First-principles data

formula & symmetry & case & method & remark & result & measured \\
\hline
HfZrTaSe$_{6}$ & R3 & - & r2SCAN meta-GGA & - & density of states within about 0.2 eV of the Fermi level 0.404 states/eV per atom & - \\
HfZr$_{2}$TiN$_{2}$ & Amm2 & - & SCAN & - & volume 14.9 Å³ per atom & - \\
Pt$_{3}$Si & C2/m & (100) biaxial strain, ε = -2% & HSE06 hybrid DFT & - & density of states within about 0.2 eV of the Fermi level 0.134 states/eV per atom; energy relative to the unstrained cell 12.90 meV/atom; mean in-plane stress, positive in tension -6.968 GPa & - \\
La6C2InSb & Fm-3m & - & mBEEF & - & formation energy -0.60 eV per atom & - \\
Zr2NbS3Te3 & P3m1 & - & HSE06+D3(BJ) & - & density of states within about 0.2 eV of the Fermi level 0.397 states/eV per atom & - \\
LuFe$_{2}$CoC & P4/mmm & - & HSE06 hybrid DFT & - & magnetic moment 1.25 μB per atom & - \\
NbW$_{8}$ & I4/mmm & - & r2SCAN meta-GGA & - & density of states within about 0.2 eV of the Fermi level 0.381 states/eV per atom & - \\
CdSnZn2Te4 & Fmm2 & - & SevenNet-l3i5 (machine-learned potential) & - & volume 34.9 Å³ per atom & - \\
ScPt$_{5}$Sb & P4/mmm & - & MACE-MPA-0 (machine-learned potential) & without LO-TO splitting & highest zone-center phonon 233 cm⁻¹ & - \\
SrGeBr$_{6}$ & Fm$\bar{3}$m & - & r2SCAN meta-GGA & - & electron effective mass 0.35 electron masses & - \\
Pb$_{2}$HgSnS$_{4}$ & Pmm2 & - & HSE06 hybrid DFT & - & density of states within about 0.2 eV of the Fermi level 0.051 states/eV per atom & - \\
LuCu$_{6}$O$_{8}$ & Fm$\bar{3}$m & - & GGA-PBEsol & - & formation energy -1.10 eV per atom & - \\
indium monotelluride & C2/m & - & r²SCAN+D3(BJ) & - & electron effective mass 0.16 electron masses & InTe (tetragonal, I4/mcm): electron mass = 0.09 m_e \\
V$_{3}$As$_{2}$ & P4/m & -4.5% equibiaxial strain in (110), other strain components zero & GGA-PBEsol & - & magnetic moment 0.06 μB per atom & - \\
MgZn3S2Se2 & Pmm2 & on the lattice of CdZn3S2Se2 & HSE12s & - & elastic Debye temperature 308.9 K & - \\
zinc ferrite & I4$_{1}$/amd & - & r2SCAN meta-GGA & - & largest spin moment on one atom 4.065 μB; median energy of the optical transitions 4.547 eV & ZnFe2O4 (Fd-3m): ordered moment = 3 μB (single crystal, for Fe, 6 K, single-crystal neutron diffraction) \\